At the PBEsol level, N_O (next to 1 Si) in ordered WGe0.5Si0.5O4 (space group #65) (dopant: N, 6.25%) shows a unit-cell parameter a of 6.403 angstrom, a cell length b of 6.588 angstrom, a unit cell dimension c of 5.626 angstrom, a mean nearest-neighbor distance dNN of the dopant site of 1.766 angstrom and a lattice volume change on a per-atom basis of 0.181 %.
At the PBE level, rock-salt ScN (space group #225) shows a unit-cell parameter a of 4.506 angstrom, a crystal density of 4.280 g/cm3, a mean nearest-neighbor separation of 2.253 angstrom and a minimum interatomic distance of 2.253 angstrom. Measurements on ScN (Fm-3m) find a = 4.505 Å (NaCl type) and a density of 4.21 g/cm³ (B1).
According to r2SCAN, Cd_Ag (14-fold site) in SrAg4Sb2 (space group #166) (dopant: Cd, 25%) has a unit-cell parameter a of 4.710 angstrom, a unit cell dimension c of 26.26 angstrom, an average distance from the dopant site to its 14 nearest neighbors of 3.179 angstrom and a lattice volume change on a per-atom basis of 1.868 %.
According to PBEsol, ZrC (space group #194) has a unit-cell parameter a of 3.860 angstrom and a unit cell dimension c of 4.673 angstrom.
According to r2SCAN+D3(BJ), P substituting for S (next to 1 Mo and 2 W) in WMoS4 (space group Pmma) (1 in 16) has a unit-cell parameter a of 12.16 angstrom, a cell length b of 3.184 angstrom, a unit cell dimension c of 5.512 angstrom, an average distance from the dopant site to its 3 nearest neighbors of 2.407 angstrom and a lattice volume change on a per-atom basis of -0.782 %.
According to PBE, Zn_In in ordered InSb0.75P0.25 (space group #215) (dopant: Zn, 25%) has a unit-cell parameter a of 6.329 angstrom, an average distance from the dopant site to its 4 nearest neighbors of 2.624 angstrom and a lattice volume change on a per-atom basis of -6.480 %.
At the PBE+D3(BJ) level, TaMoSe4 (space group #187) shows a unit-cell parameter a of 3.363 angstrom and a unit cell dimension c of 12.45 angstrom.
According to PBE, CsMnI3 (space group #194) has a unit-cell parameter a of 8.376 angstrom and a unit cell dimension c of 6.964 angstrom. Experimentally, it has a = 8.19, c = 6.958 Å (diffraction).
At the r2SCAN level, W substituting for Zr in HfZr2TiN4 (space group P4/mmm) (12.5% W) shows a unit-cell parameter a of 4.481 angstrom, a unit cell dimension c of 4.480 angstrom, an average distance from the dopant site to its 6 nearest neighbors of 2.230 angstrom and a lattice volume change on a per-atom basis of -1.267 %.
At the PBEsol level, Ti4CN (space group #119) shows a unit-cell parameter a of 4.159 angstrom, a unit cell dimension c of 8.803 angstrom, a crystal density of 4.744 g/cm3, a mean nearest-neighbor separation of 2.057 angstrom and a minimum interatomic distance of 2.046 angstrom.
At the rev-vdW-DF2 level, As_Se (site 4 of 4) in a sheet of GeSb2Se4 (1 of 16 replaced) shows a unit-cell parameter a of 3.967 angstrom, a thickness d from the bottommost to the topmost atom of 10.64 angstrom, an average distance from the dopant site to its 3 nearest neighbors of 2.735 angstrom and a relative change in area per atom of -1.046 %.
At the r2SCAN level, BaPd2Bi2 (space group #123) shows a unit-cell parameter a of 4.643 angstrom, a unit cell dimension c of 6.445 angstrom, a crystal density of 9.181 g/cm3, a mean nearest-neighbor separation of 2.976 angstrom and an average distance from Bi to its 6 nearest neighbors of 2.941 angstrom.